DFT results

cubic Mg2AuIn (No. 225) / HSE06 / density of states N(E) averaged over approximately E_F ± 0.2 eV: 0.283 states/eV per atom
rhombohedral CdB2GeO6 (No. 148) / AM05 (remark: without LO-TO splitting) / highest optical phonon frequency at Γ: 1247 1/cm
rhombohedral NaIrS2 (No. 160) / PBEsol (remark: doubtful) / mean electronic dielectric constant ε_∞: 10.11 / mean long-wavelength refractive index: 3.179
hexagonal BaMg3 (No. 194) / HSE06 (remark: doubtful: it includes the strain energy of another functional's geometry) / formation energy per atom: 0.0 eV per atom
monoclinic PbTi2O5 (No. 5) / r2SCAN+rVV10 (remark: doubtful) / directional harmonic mean hole mass ⟨1/m_h*⟩⁻¹: 2.074 m_e
tetragonal BaGaAlSe4 (No. 125), (001) plane strained biaxially by +0.75% / rVV10 / volume per atom: 30 Å^3/atom
half-Heusler lanthanum platinum bismuthide / PET-OMAD-S (machine-learned potential) / modulus of rigidity (Hill average): 30.10 GPa / VRH-averaged elastic modulus E: 79.77 GPa / elastic stiffness c11: 130.8 GPa / elastic stiffness c12: 48.50 GPa / elastic stiffness c44: 24.37 GPa / ν_VRH: 0.325
Zr3O2S (P63/mmc), on the lattice of Zr3C2S / r²SCAN / computed bandgap: 0.0 eV
orthorhombic zinc silicon nitride, (001) plane strained biaxially by -0.5% / PBEsol / total energy per atom referenced to zero strain: 0.744 meV per atom / avg. in-plane stress (+ = tension): -2.342 GPa
Ge3Sb4 (Fd-3m) / r²SCAN / computed bandgap: 0.0 eV
SrThF6 (Fm-3m) / PBEsol / volume per atom: 25 Å^3/atom
bcc vanadium / rev-vdW-DF2 / density of states N(E) averaged over approximately E_F ± 0.4 eV: 1.679 states/eV per atom / direction-averaged Drude plasma frequency: 8.307 eV / bulk resistivity × MFP, directional mean: 3.392 10⁻¹⁶ Ω m² [experiment: plasma energy 5.16 eV (Drude fit by eye to infrared optical constants)]